Calculated properties

TiSe (space group #194)
functional: PBEsol
ρ: 6.374 g/cm3
average nearest-neighbor distance: 2.572 Å
a-axis lattice constant: 3.360 Å
unit-cell parameter c: 6.758 Å
average nearest-neighbor distance at the 6-coordinate Ti site: 2.573 Å
expt.: a = 3.566, c = 6.232 Å (NiAs type)

MgPb2Hg3S6 (space group #123)
functional: WC
remark: doubtful
density of states within about 0.4 eV of the Fermi energy: 0.248 states/eV per atom

ZrVSe4 (space group #7), -0.8% biaxial strain in the (001) plane
functional: PBEsol
net magnetization: 0.17 Bohr magnetons per atom

Ta3Ti5Si8 (space group #25)
functional: PET-OMat-S (machine-learned potential)
formation enthalpy: -0.42 eV per atom

CuZr (space group #221), +1% uniaxial strain along [110]
functional: PET-OMat-S (machine-learned potential)
strain-induced change in total energy: 0.354 meV atom⁻¹
stress along the uniaxial loading direction (positive for tension): 0.637 GPa

Gd3AlO6 (space group #36)
functional: PBE+U
atomic volume: 14.0 Å³ per atom

graphite (C) (space group P63/mmc), +1% biaxial strain in the (0001) plane, other dimensions held
functional: LDA
strain-induced change in total energy: 6.560 meV atom⁻¹
mean in-plane stress (negative in compression): 12.57 GPa

vacancy-ordered double perovskite Cs2SnI6
functional: SCAN
calculated minimum direct energy gap: 0.173 eV

Na2Nb4O11 (space group #12)
functional: PBEsol
atomic volume: 14.6 Å³ per atom
expt.: Na2Nb4O11 (C2/c): volume = 12.01 Å³/atom (diffraction)

C15 YAl2
functional: r²SCAN
formation enthalpy: -0.60 eV per atom
expt.: formation enthalpy = -160 kJ/mol (give or take 0.026, at 298 K, by high-temperature Calvet calorimetry)

cubic perovskite CaZrO3
functional: LDA
remark: doubtful
m_h* (harmonic average over directions): 1.255 m_e

Ga3Al3As5Sb (space group #8), +1% biaxial strain in the (001) plane
functional: mBJ
electron effective mass m*: 0.16 m_e